Simulation summary

AuBe (Pm$\bar{3}$m) / r2SCAN / average volume per atom 12.8 Å^3/atom; vs lab value: AuBe (P213): volume 12.71 Å³/atom (diffraction)
LaPdIn (P$\bar{6}$2m) / r2SCAN / heat of formation -0.89 eV per atom
CdP$_2$ (cadmium diphosphide) (Pna2$_1$) / r²SCAN+rVV10 / average volume per atom 23.1 Å^3/atom; vs lab value: volume 23.07 Å³/atom (diffraction)
CdCl$_2$ (cadmium dichloride) (I4$_1$/amd), (101) surface, against: Si / r²SCAN+rVV10 / ionisation energy IE at the slab's level of DFT 8.22 eV / electron affinity calculated with the slab's functional 4.58 eV